First-principles data

| crystal | space group | system | functional | remark | result | experiment |
|---|---|---|---|---|---|---|
| (01-12)-oriented AlFeMg2O24P6Ti2 surface | R3, #146 | - | r2SCAN+U | - | γ_surf 0.86 J m⁻² | - |
| (110)-oriented BCu2InSe4 surface | I-4, #82 | - | r2SCAN+rVV10 | - | γ_surf 0.50 J m⁻² | - |
| SSb2Sn2Te4 | P-3m1, #164 | - | HSE06 | - | calculated E_g (direct) 0.34 eV | - |
| sodium indium oxide Na3InO3 | P2_1/c, #14 | - | r²SCAN | - | mean linear thermal expansion coefficient at 300 K within the full quasi-harmonic approximation (r2SCAN) 20.8 10⁻⁶/K; fraction of the positive contribution to thermal expansion canceled by modes with negative Grüneisen parameters at 300 K (r2SCAN) 1 % | - |
| copper zinc gallium telluride CuZn2GaTe4 | I-42m, #121 | - | HSE06 | - | calculated E_g (direct) 1.77 eV; calculated band gap including spin-orbit coupling 1.51 eV | - |
| V-W-Mo compound V3W6Mo2 | C2/m, #12 | - | r²SCAN | - | magnetic moment per atom 0.00 μB per atom | - |
| O7Te3Tl2 | P-1, #2 | - | HSE06 | - | calculated bandgap energy 3.66 eV | - |
| bismuth mercury selenide Bi4HgSe7 | P-3m1, #164 | - | r2SCAN+rVV10 | - | formation energy -0.39 eV atom⁻¹ | - |
| Er-Ir-In compound Er2Ir2In | Immm, #71 | - | r²SCAN | 4f moments left out | magnetic moment per atom 0.00 μB per atom | - |
| (100)-oriented Li2S2SeSn surface | Cmc2_1, #36 | - | r²SCAN | - | γ_surf 0.30 J m⁻² | - |
| SrLa2Ta2N6 | I4/mmm | - | r²SCAN | - | shear modulus G 78 GPa; Young's modulus 199 GPa | - |
| Ti15TcS32 | Cm | - | r²SCAN | - | bulk elastic modulus 50 GPa | - |
| Sr-Pr-Sn compound SrPr4Sn15 | P4/mmm, #123 | O_i | r²SCAN | sensitive to the k-mesh | binding energy of an extra oxygen atom to the host lattice 2.41 eV | - |
| orthorhombic CoLa2O4 | - | - | r2SCAN+U | - | mean atomic volume 13.9 Å³ per atom | volume 13.50 Å³/atom (diffraction) |
| magnesium beryllium tungsten oxide Mg15BeW8O40 | Cm, #8 | - | r2SCANh | - | magnetic moment per atom 0.00 μB per atom | - |
| AuGeI5 | C2/c, #15 | - | G0W0 with spin-orbit coupling | - | calculated bandgap energy 2.57 eV | - |
| CaSiF6 | Fm-3m | (100) surface | r²SCAN | - | γ_surf 0.40 J m⁻² | - |
| indium selenide In3Se4 | R-3m, #166 | - | optB86b-vdW | - | calculated bandgap energy 0.00 eV | In3Se4 (phase not stated): optical gap 0.55 eV (approximate, self-doped n-type) |
| Dy-Cu-In compound DyCuIn | P-62m, #189 | (11-21) facet | r²SCAN | - | r2SCAN-calculated hydrogen adsorption energy ΔE_H -0.994 eV; ΔE_CO* (r2SCAN) -1.73 eV; r2SCAN adsorption energy of H relative to that of CO 0.74 eV | - |
| strontium silver oxide SrAgO2 | C2/m, #12 | (20-1) facet | r²SCAN | - | γ_surf 0.77 J m⁻² | - |
| FeSi-type SbZr | - | - | r²SCAN | - | formation energy -0.80 eV atom⁻¹ | - |
| arsenolite (arsenious oxide) | - | - | r2SCAN+rVV10 | - | shear modulus G 11 GPa; Young's modulus 27 GPa | As4O6 (amorphous): shear modulus 4.5 GPa, Young's modulus 11.9 GPa |
| rankinite (tricalcium disilicate) | - | Ag_i | the study of a defect (r2SCAN, against HSE06's band edges) | - | formation energy of the defect with the Fermi level at mid-gap, under growth conditions that favour it 2.22 eV; formation energy of the interstitial with the Fermi level at midgap, referenced to the pure element 2.22 eV | - |
| Mn-Fe-Al compound MnFeAl2 | Pmmm, #47 | (001) facet | r²SCAN | - | work function 3.81 eV | - |